Formula; Space group; System; Method; Remark; Bulk elastic modulus [GPa]; experiment
fcc Ag; -; -; GGA-PBE; -; 92; bulk modulus 101.2 GPa (single crystal, from literature single-crystal elastic constants)
wurtzite AlSb; -; -; r2SCAN meta-GGA; -; 56; AlSb (F-43m): bulk modulus 56 GPa
YOH; Fddd; -; GGA-PBE; -; 102; -
CsAu3O2; P-3m1; -; PBEsol+U; doubtful: it relaxed to a cell whose proportions differ from the given one's by over 8%; 17; -
cobalt platinum silicide CoPtSi4; R-3m; -; PET-OMat-S (machine-learned potential); -; 152; -
Al2NP; R-3m; -; GGA-PBE; -; 143; -
WMoS2Se2; P-6m2; -; PBE+D3(BJ); -; 60; -
intermetallic LaZn; Pm-3m; keeping the YZn lattice; GGA-PBE; -; 82; -
cadmium zinc sulfide Cd2ZnS3; P3m1; -; PET-OMAD-S (machine-learned potential); -; 64; -
RbTi2PCl6; P4/mmm; -; PET-OMat-S (machine-learned potential); -; 36; -
Mg2PBr; R-3m; -; MACE-MPA-0 (machine-learned potential); -; 49; -
InAl2As2Sb; P3m1; -; GGA-PBEsol; -; 57; -
silver sulfide Ag2S; Cmcm; -; PBEsol+U; doubtful: it relaxed to a cell whose proportions differ from the given one's by over 8%; 33; -
copper scandium gallium oxide Cu2ScGaO4; P-3m1; -; SevenNet-0+D3(BJ) (machine-learned potential); -; 138; -
2H-Ge; -; -; SevenNet-l3i5 (machine-learned potential); -; 56; Ge (Fd-3m): bulk modulus 77.2 GPa (isothermal)
LuCuPF; R3m; -; PET-MAD-S 1.6 (machine-learned potential); -; 106; -
Hf2ZrCN2; Imm2; -; PET-OMat-S (machine-learned potential); -; 238; -
ordered In0.75Al0.25N; Pm; -; GFN1-xTB (tight binding); -; 80; -
ordered Al1.5Ga0.5Se3; R3; -; GGA-PBE; -; 71; -
intermetallic LiRhAl2; Fm-3m; -; GGA-PBE; -; 118; -
intermetallic Fe7Co4Ni3; Pm; -; EAM (force field); -; 141; -
intermetallic NiAg2In; P3m1; -; RPBE; -; 79; -
rutile FeF2; P42/mnm; -; r2SCAN meta-GGA; -; 113; bulk modulus 100 GPa (rutile, single crystal, 298 K, isothermal, K' fixed at 4.65, X-ray diffraction compression)
Zn4SeTe3; P-4m2; -; GGA-PBEsol; -; 54; -
3R-InSe; -; -; SevenNet-0+D3(BJ) (machine-learned potential); -; 24; bulk modulus 35 GPa (3-layer polytype, ultrasonic measurement)
rock salt PbSe; -; -; revPBE; -; 43; bulk modulus 54 GPa (clausthalite)
YCuOTe; Pmm2; -; GGA-PBEsol; -; 79; -
CoZnSiO4; Imma; -; PET-OMat-S (machine-learned potential); -; 167; -
fcc Ir; Fm-3m; -; GGA-PBEsol; -; 391; bulk modulus 371 GPa (fcc, 298 K, annealed)
In3P2As; Imm2; -; PET-OMAD-S+D3(BJ) (machine-learned potential); -; 66; -
Pd; Fm-3m; -; MEAM (force field); -; 196; bulk modulus 189 GPa (fcc, 293 K, adiabatic)
niningerite (MgS); -; -; AM05; -; 77; bulk modulus 78.9 GPa